Simulation summary

rSCAN gives tetragonal WSi2 (space group I4/mmm) a V/N of 13.4 Å^3/atom. Experimentally, it has a volume of 13.48 Å³/atom (diffraction).
MACE-MPA-0 (machine-learned potential) gives niobium hafnium oxide (NbHf3O8) (space group #10) (+3% [010] uniaxial strain) a V/N of 12.8 Å^3/atom.
PET-OMAD-S (machine-learned potential) gives ordered PbS0.5Se0.5 (space group #25) (-0.5% [010] uniaxial strain) (remark: doubtful) a V/N of 27.0 Å^3/atom.
rigid-ion Morse (force field) predicts that SnGeO4 (space group P21/c) (-0.5% biaxial strain in the (001) plane) has a V/N of 10.5 Å^3/atom.
EAM (force field) gives Fe4Pd (space group I4/mmm) a V/N of 12.2 Å^3/atom.
MACE-MPA-0 (machine-learned potential) predicts that In6P5As (space group #8) has a V/N of 27.0 Å^3/atom.
vdW-DF-cx predicts that CsCl-type CsF (space group #221) has a V/N of 22.4 Å^3/atom. Measurements on CsF (Fm-3m) find a volume of 27.11 Å³/atom (diffraction).
rev-vdW-DF2 predicts that PbSiCSn (space group #160) has a V/N of 21.0 Å^3/atom.
PET-MAD-S 1.6 (machine-learned potential) gives alpha-Li2O (at p = 12 GPa) a V/N of 7.1 Å^3/atom. When Li2O (Fm-3m) at ambient pressure is measured, the volume is 8.22 Å³/atom (diffraction).
PBEsol gives the Au-Cu-In-Sn compound AuCuIn2Sn4 (space group #164) ((10-10) in-plane biaxial strain of -1.6%) a V/N of 24.1 Å^3/atom.
PBEsol predicts that the Ti-W compound Ti2W3 (space group #12) has a V/N of 15.6 Å^3/atom.
SevenNet-l3i5 (machine-learned potential) gives potassium cadmium phosphide (K4CdP2) (space group #166) (-1.6% [11-20] uniaxial strain) a V/N of 36.4 Å^3/atom.
GFN1-xTB (tight binding) predicts that TaWMo2Se8 (space group Pmm2) (+1% biaxial strain in the (010) plane) has a V/N of 19.4 Å^3/atom.
MACE-MPA-0 (machine-learned potential) predicts that silver indium tungsten oxide (AgInW2O8) (space group #13) ((001) in-plane biaxial strain of -2.4%) has a V/N of 13.0 Å^3/atom. In the lab, unstrained AgInW2O8 (P2/c) shows a volume of 12.95 Å³/atom (diffraction).
rev-vdW-DF2 gives mitrofanovite Pt3Te4 (space group R-3m) a V/N of 23.9 Å^3/atom. Experiment gives it a volume of 23.21 Å³/atom (diffraction).
PBE+D3(BJ) gives ordered Zr0.5Hf0.5O2 (space group #164) a V/N of 14.1 Å^3/atom.
PET-MAD-S 1.6 (machine-learned potential) gives ordered Sn0.25Si0.75O2 (space group #25) (+2% [001] uniaxial strain) a V/N of 8.9 Å^3/atom.
LDA gives the Ta-Os-Al compound TaOs2Al (space group #225) a V/N of 14.5 Å^3/atom.
PET-OMAD-S (machine-learned potential) gives As3Sb (space group #6) a V/N of 23.1 Å^3/atom.
r2SCAN predicts that silver indium tin antimonide (Ag3In3SnSb) (space group #6) ((010) in-plane biaxial strain of -2.4%) has a V/N of 23.6 Å^3/atom.
PET-MAD-S 1.6 (machine-learned potential) gives Hf4Zr4C3N5 (space group Cm) a V/N of 12.2 Å^3/atom.
PBE gives NbTaCN (space group #156) (at p = 5 GPa) a V/N of 10.7 Å^3/atom.
PBEsol gives TiSi2-type TiGe2 a V/N of 15.5 Å^3/atom. As measured, TiGe2 (Fddd) has a volume of 15.97 Å³/atom (diffraction).
MACE-MPA-0 (machine-learned potential) predicts that cubic VN has a V/N of 8.4 Å^3/atom. Measurements on it find a volume of 8.77 Å³/atom (diffraction).
PBEsol gives cubic SnSrO3 (space group #221) a V/N of 13.4 Å^3/atom. In experiments on SnSrO3 (Pnma), the volume is 13.07 Å³/atom (diffraction).
CHGNet 0.3.0+D3(BJ) (machine-learned potential) predicts that 4H-SiC (space group #186) ((0001) in-plane biaxial strain of +1.5%) has a V/N of 10.4 Å^3/atom. When unstrained SiC (R3m) is measured, the volume is 10.33 Å³/atom (diffraction).
PBE predicts that BiPb2PS6 (space group #12) has a V/N of 23.7 Å^3/atom.
PBE+D3(BJ) gives TiTaSe4 (space group P-6m2) a V/N of 21.3 Å^3/atom.
PET-OMat-S+D3(BJ) (machine-learned potential) predicts that ordered Hg0.5Zn0.5S (space group #156) ((0001) in-plane biaxial strain of -2.4%) has a V/N of 21.8 Å^3/atom.
SevenNet-l3i5 (machine-learned potential) predicts that ordered CoZr0.5Ti0.5O3 (space group #146) has a V/N of 11.3 Å^3/atom.
PET-OMAD-S (machine-learned potential) predicts that Cd5SeTe4 (space group R3m) has a V/N of 33.0 Å^3/atom.
PET-OMAD-S (machine-learned potential) gives Cr3Si-type AlMo3 ((001) in-plane biaxial strain of +2.4%) a V/N of 15.4 Å^3/atom.